{"formula": "ordered CaSe0.25Te0.75", "sg": "Cmmm", "case": "S at the Se position, 1 out of 4", "xc": "HSE06", "calculated widest gap near the Fermi level [eV]": 2.303, "calculated gap between filled and empty levels [eV]": 2.303}
{"formula": "ordered Sn0.75Ge0.25O2", "sg": "Immm", "case": "neutral Ge-on-Sn antisite (site 1 of 2), 24-atom supercell", "xc": "TASK", "calculated widest gap near the Fermi level [eV]": 2.136, "calculated gap between filled and empty levels [eV]": 2.136}
{"formula": "Al3P2Sb", "sg": "P-4m2", "xc": "HSE06", "calculated widest gap near the Fermi level [eV]": 1.250, "calculated gap between filled and empty levels [eV]": 1.250}
{"formula": "B4PAsSb2", "sg": "I-42m", "case": "neutral Sb-on-P antisite, 40-atom cell", "xc": "DD-PBE0", "calculated widest gap near the Fermi level [eV]": 1.187, "calculated gap between filled and empty levels [eV]": 1.187}
{"formula": "rhombohedral perovskite GaLaO3", "case": "vanadium at the Ga position, 1 out of 8", "xc": "HSE06", "remark": "doubtful", "calculated widest gap near the Fermi level [eV]": 3.083, "experiment": "undoped GaLaO3 (orthorhombic perovskite, Pnma): band gap = 4.4 eV"}
{"formula": "SrHI", "sg": "P4/nmm", "xc": "HSE03+SOC", "calculated widest gap near the Fermi level [eV]": 3.949, "calculated gap between filled and empty levels [eV]": 3.949}
{"formula": "GaLiSi", "sg": "F-43m", "xc": "HSE06", "calculated widest gap near the Fermi level [eV]": 0.562, "calculated gap between filled and empty levels [eV]": 0.562}
{"formula": "geikielite (TiMgO3)", "xc": "HSE06", "calculated widest gap near the Fermi level [eV]": 5.296, "calculated gap between filled and empty levels [eV]": 5.296, "experiment": "band gap = 3.7 eV (298 K)"}
{"formula": "AlInZnTe4", "sg": "I-4", "xc": "HSE06", "calculated widest gap near the Fermi level [eV]": 1.979, "calculated gap between filled and empty levels [eV]": 1.979}
{"formula": "chalcopyrite AlAgTe2", "xc": "HSE06", "calculated widest gap near the Fermi level [eV]": 2.095, "calculated gap between filled and empty levels [eV]": 2.095, "experiment": "band gap = 2.27 eV (300 K, room-temperature measurement quoted from Tell et al.)"}
{"formula": "HgCd2SeTe2", "sg": "P3m1", "case": "Zn at the Hg position (next to 4 Te), 12.5% Zn doping", "xc": "HSE06", "calculated widest gap near the Fermi level [eV]": 0.453, "calculated gap between filled and empty levels [eV]": 0.453}
{"formula": "AlY2LaO6", "sg": "Pmn2_1", "case": "Lu at the La position, 1 out of 4", "xc": "HSE06", "calculated widest gap near the Fermi level [eV]": 5.035, "calculated gap between filled and empty levels [eV]": 5.035}
{"formula": "MoHgO4", "sg": "C2/c", "xc": "HSE06", "calculated widest gap near the Fermi level [eV]": 3.477, "calculated gap between filled and empty levels [eV]": 3.477}
{"formula": "Al5ScN6", "sg": "P3m1", "case": "neutral N self-interstitial, 48-atom supercell", "xc": "HSE06", "calculated widest gap near the Fermi level [eV]": 1.492, "calculated gap between filled and empty levels [eV]": 1.394, "net spin moment of the cell [μB]": 1, "largest spin moment on one atom [μB]": 0.284}
{"formula": "Pt2VSSe5", "case": "neutral Se vacancy (site 5 of 5) in a sheet, 27-atom supercell", "xc": "HSE06", "calculated widest gap near the Fermi level [eV]": 1.119, "calculated gap between filled and empty levels [eV]": 1.119, "net spin moment of the cell [μB]": 3, "largest spin moment on one atom [μB]": 1.228}
{"formula": "wolframite-type WMgO4", "sg": "P2/c", "case": "In at the W position, 1 out of 4", "xc": "DD-r2SCANH", "calculated widest gap near the Fermi level [eV]": 1.744, "calculated gap between filled and empty levels [eV]": 1.283, "net spin moment of the cell [μB]": 3, "largest spin moment on one atom [μB]": 0.853, "experiment": "undoped WMgO4 (wolframite, monoclinic, P2/c): band gap = 4.06 eV"}
{"formula": "TeO2", "sg": "C2/c", "case": "Se at the Te position, 1 out of 8", "xc": "HSE06", "calculated widest gap near the Fermi level [eV]": 3.787, "calculated gap between filled and empty levels [eV]": 3.787, "experiment": "undoped TeO2 (amorphous): optical gap = 3.37 eV"}
{"formula": "In2B5N7", "sg": "Cm", "case": "Al at the B position (site 4 of 5), 1 out of 15", "xc": "r2SCAN", "calculated widest gap near the Fermi level [eV]": 0.966, "calculated gap between filled and empty levels [eV]": 0.966}
{"formula": "Al2SSe2", "sg": "I4_1md", "case": "As at the S position, 1 out of 6", "xc": "LDA", "remark": "doubtful", "calculated widest gap near the Fermi level [eV]": 1.566}
{"formula": "MgGeP2", "sg": "I-42d", "case": "Bi substituting for P, 1 in 20", "xc": "HSE06", "calculated widest gap near the Fermi level [eV]": 1.884, "calculated gap between filled and empty levels [eV]": 1.884, "experiment": "undoped MgGeP2 (sphalerite, F-43m): band gap = 2.0 eV"}
{"formula": "Sn3In2S7", "sg": "P2_1/m", "case": "neutral Sn vacancy (site 2 of 3), 48-atom supercell", "xc": "DD-RSH-CAM", "calculated widest gap near the Fermi level [eV]": 0.800, "calculated gap between filled and empty levels [eV]": 0.800}
{"formula": "CuAuK4As2", "sg": "C2/m", "xc": "mBEEF", "calculated widest gap near the Fermi level [eV]": 1.424, "calculated gap between filled and empty levels [eV]": 1.424}
{"formula": "GaCrInF6", "sg": "C2", "xc": "DD-RSH-CAM", "calculated widest gap near the Fermi level [eV]": 6.433, "calculated gap between filled and empty levels [eV]": 6.433, "largest spin moment on one atom [μB]": 3.439}
{"formula": "delafossite CuYO2", "sg": "R-3m", "case": "Br at the O position, 1 out of 14", "xc": "WC", "calculated widest gap near the Fermi level [eV]": 2.446, "calculated gap between filled and empty levels [eV]": 0.000, "experiment": "undoped CuYO2 (phase not stated): optical gap = 3.5 eV"}